Calculated properties

r²SCAN+U predicts that Cu2HfTa2WO11 [C2/c] has a volume per atom of 12.5 Å³/atom.

r²SCANh gives AgCuO2 [I41/a] a volume per atom of 11.7 Å³/atom. When AgCuO2 (R-3m) is measured, the volume is 12.39 Å³/atom (diffraction).